First-principles data

formula	symmetry	functional	remark	result	experiment
Ba<sub>8</sub>Rh<sub>3</sub>O	R-3m, #166	r²SCAN+rVV10	-	elastic constant C<sub>11</sub> 36.8 GPa; elastic constant C<sub>12</sub> 14.4 GPa; elastic constant C<sub>13</sub> 7.0 GPa; elastic constant C<sub>33</sub> 16.7 GPa; elastic constant C<sub>44</sub> 2.3 GPa; elastic constant C<sub>14</sub> 1.6 GPa	-
Mn<sub>4</sub>Ni<sub>15</sub>In	P4/mmm, #123	r2SCAN	-	average QTAIM atomic volume of Mn 10.1 Å3; average QTAIM atomic volume of Ni 11.7 Å3; average QTAIM atomic volume of In 13.8 Å3	-
ZrNbAs	Pmmn, #59	r2SCAN	-	Nb quadrupolar coupling constant C<sub>Q</sub> (absolute value) 27.1 MHz; highest pure quadrupole resonance frequency of niobium 4.49 MHz; EFG V<sub>zz</sub> (As) 1.40 ×10²¹ V/m²; (V<sub>xx</sub> − V<sub>yy</sub>)/V<sub>zz</sub> at the As site 0.82; As quadrupolar coupling constant C<sub>Q</sub> (absolute value) 10.5 MHz; highest pure quadrupole resonance frequency of arsenic 5.83 MHz	-
SrPd<sub>3</sub>Al<sub>5</sub>	Cmcm, #63	r2SCAN	-	palladium 4d occupation number per atom 9.4; barycentre of the filled part of the Pd 4d band referenced to the Fermi energy -3.95 eV; aluminum 3p occupation number per atom 2.3; barycentre of the filled part of the Al 3p band referenced to the Fermi energy -3.37 eV	-
Ag<sub>3</sub>AuSe<sub>2</sub>	R32, #155	r2SCAN	-	first-order pressure coefficient of the electronic gap -23.6 meV/GPa; theoretical derivative of the band gap with respect to ln V 1.35 eV; theoretical derivative of the smallest direct gap with respect to ln V 1.10 eV; bulk modulus (K) 57.1 GPa	-
Tl4HgU3O12	Im-3m	r2SCAN	-	theoretical SOC-corrected band gap 1.52 eV	-
NaBiP<sub>4</sub>O<sub>12</sub>	P2<sub>1</sub>/c, #14	r2SCAN	-	Bi quadrupolar coupling constant C<sub>Q</sub> (absolute value) 107 MHz; highest pure quadrupole resonance frequency of bismuth 17.2 MHz	-
Zr<sub>2</sub>FeIr<sub>3</sub>Si<sub>4</sub>	P-4m2, #115	r²SCAN + spin-orbit coupling	-	magnetic anisotropy energy density -5.29 MJ/m³; E<sub>MCA</sub> -5.1 meV per magnetic atom	-
TaIrZn<sub>2</sub>	Pmmn, #59	r2SCAN	-	DOS(E<sub>F</sub>) 0.32 per eV per atom	-
C<sub>18</sub>H<sub>34</sub>B<sub>2</sub>FeN<sub>2</sub>	P-1, #2	HSE06	-	theoretical minimum direct band gap 4.81 eV; theoretical SOC-corrected band gap 4.78 eV	-
Ra<sub>2</sub>UAmO<sub>6</sub>	C2/m, #12	r²SCAN+U	-	highest spin moment in any atom-centred sphere 5.31 μ_B; energy of the most stable non-altermagnetic spin configuration with respect to the most stable altermagnetic one -9.7 meV per magnetic atom	-
Mn<sub>6</sub>Ge<sub>2</sub>CN	P-4m2, #115	r2SCAN	-	formation energy -0.26 eV/atom	-
YCu<sub>4</sub>In	F-43m, #216	r2SCAN	metallic, and in good metals electrons carry most of the heat	bulk-to-shear modulus ratio 2.02; longitudinal sound velocity 4.83 km/s; shear-wave speed c<sub>s</sub> 2.64 km/s; mean sound velocity v<sub>m</sub> 2.94 km/s; θ<sub>Debye</sub> 352 K; κ<sub>ph</sub>,min 0.91 W/m-K	Debye temperature = 330 K (calorimetric, relaxation calorimetry)
Ce<sub>2</sub>OS<sub>2</sub>	Pnma, #62	r2SCAN	-	Ce–O nearest-neighbor distance 2.33 Å; Ce–S nearest-neighbor distance 2.84 Å	-
HfMnNiAl5	I4mm	r2SCAN	-	mean imaginary part of the interband dielectric function from 800 to 2500 nm 32	-
Mg5PdSn	P4/mmm	r2SCAN	-	ε<sub>2</sub>^inter(3 eV) 12; ε<sub>2</sub>^inter(5 eV) 3.6	-